DFT results

DFT (LDA) gives ScGe2InTe5 in P3m1 (remark: doubtful: it includes the strain energy of another functional's geometry) an E_form of -0.41 eV per atom. DFT-PBE predicts that BaSnO3 in P63/mmc has a volume of 17.1 A^3/atom. When BaSnO3 (Pm-3m) is measured, the volume is 13.87 Å³/atom (diffraction).